CeRu2Si2 (space group No. 139), -1.5% equibiaxial strain in (001), other strain components zero by r2SCAN (remark: without LO-TO splitting) -> highest-frequency Γ mode without LO–TO splitting 411 cm^-1
trigonal Se, -1.2% (0001) biaxial strain by LDA (remark: without LO-TO splitting) -> highest-frequency Γ mode without LO–TO splitting 195 cm^-1; vs measured: unstrained Se (trigonal, P3121): highest zone-centre phonon = 29.5 meV (A1 mode, Raman)
cubic CrN by MACE-MPA-0 (machine-learned potential) (remark: not the ground state; without LO-TO splitting) -> highest-frequency Γ mode without LO–TO splitting 223 cm^-1; vs measured: CrN (Fm-3m): highest zone-centre phonon = 403 cm⁻¹ (film, 300 K, far-infrared ellipsometry)
LiYTe2 (space group No. 160) by PBE (remark: without LO-TO splitting) -> highest-frequency Γ mode without LO–TO splitting 271 cm^-1
HfTaTi2Si4 (space group No. 47) by PET-MAD-S 1.6 (machine-learned potential) (remark: without LO-TO splitting) -> highest-frequency Γ mode without LO–TO splitting 382 cm^-1
SrO2 (space group No. 139) by PBE (remark: without LO-TO splitting) -> highest-frequency Γ mode without LO–TO splitting 889 cm^-1; vs measured: highest zone-centre phonon = 865 cm⁻¹ (powder, Raman)
L10 AuCu (space group P4/mmm), +1% biaxial strain in the (001) plane, other dimensions held by EAM (force field) (remark: without LO-TO splitting) -> highest-frequency Γ mode without LO–TO splitting 205 cm^-1
ordered Ge0.5Si0.5O2 (space group No. 65), +3% [010] uniaxial strain by PBE (remark: without LO-TO splitting) -> highest-frequency Γ mode without LO–TO splitting 817 cm^-1
ordered Sn0.5Si0.5O2 (space group No. 150) by rigid-ion Morse (force field) (remark: without LO-TO splitting) -> highest-frequency Γ mode without LO–TO splitting 1046 cm^-1
NbSiC2 (space group No. 186) by LDA (remark: without LO-TO splitting) -> highest-frequency Γ mode without LO–TO splitting 731 cm^-1
rock-salt VC (space group Fm-3m), at 6 GPa by GFN1-xTB (tight binding) (remark: without LO-TO splitting) -> highest-frequency Γ mode without LO–TO splitting 458 cm^-1
TaCu (space group P4/nmm) by PET-OMat-S (machine-learned potential) (remark: without LO-TO splitting) -> highest-frequency Γ mode without LO–TO splitting 198 cm^-1
RhNi2Cu2 (space group I4/mmm) by PET-OMat-S (machine-learned potential) (remark: without LO-TO splitting) -> highest-frequency Γ mode without LO–TO splitting 269 cm^-1
HfRu2N3 (space group No. 164) by SevenNet-0 (machine-learned potential) (remark: doubtful: it relaxed to a cell whose proportions differ from the given one's by over 8%; without LO-TO splitting) -> highest-frequency Γ mode without LO–TO splitting 703 cm^-1
In4GaP2Sb3 (space group No. 160) by PBE (remark: without LO-TO splitting) -> highest-frequency Γ mode without LO–TO splitting 316 cm^-1
WSSe (space group No. 164), -1.5% [11-20] uniaxial strain by GFN1-xTB (tight binding) (remark: without LO-TO splitting) -> highest-frequency Γ mode without LO–TO splitting 429 cm^-1; vs measured: WSSe (Janus 2H-type monolayer, P3m1): highest zone-centre phonon = 420 cm⁻¹ (monolayer, 298 K, Raman)
SnSeTe, sheet by PET-OMAD-S (machine-learned potential) (remark: without LO-TO splitting) -> highest-frequency Γ mode without LO–TO splitting 215 cm^-1
MgCdZnO3 (space group No. 8), sheared by +1.5% between the [010] and [001] axes by SevenNet-l3i5 (machine-learned potential) (remark: without LO-TO splitting) -> highest-frequency Γ mode without LO–TO splitting 524 cm^-1
Na2TaNbO6 (space group Pmm2) by SevenNet-l3i5 (machine-learned potential) (remark: without LO-TO splitting) -> highest-frequency Γ mode without LO–TO splitting 849 cm^-1
Hg4CdSeTe4 (space group No. 82) by PBEsol (remark: without LO-TO splitting) -> highest-frequency Γ mode without LO–TO splitting 181 cm^-1
ordered Ga0.5Al0.5P (space group No. 156) by PBEsol (remark: without LO-TO splitting) -> highest-frequency Γ mode without LO–TO splitting 436 cm^-1
WMo (space group Cmmm), -3.6% biaxial strain in the (001) plane by PBE (remark: without LO-TO splitting) -> highest-frequency Γ mode without LO–TO splitting 242 cm^-1
ordered ReS0.5Se1.5 (space group No. 164) by PBE+D3(BJ) (remark: without LO-TO splitting) -> highest-frequency Γ mode without LO–TO splitting 358 cm^-1
LuSc3Ga2Al2O12 (space group No. 146), +2.4% [0001] uniaxial strain by SevenNet-0 (machine-learned potential) (remark: without LO-TO splitting) -> highest-frequency Γ mode without LO–TO splitting 688 cm^-1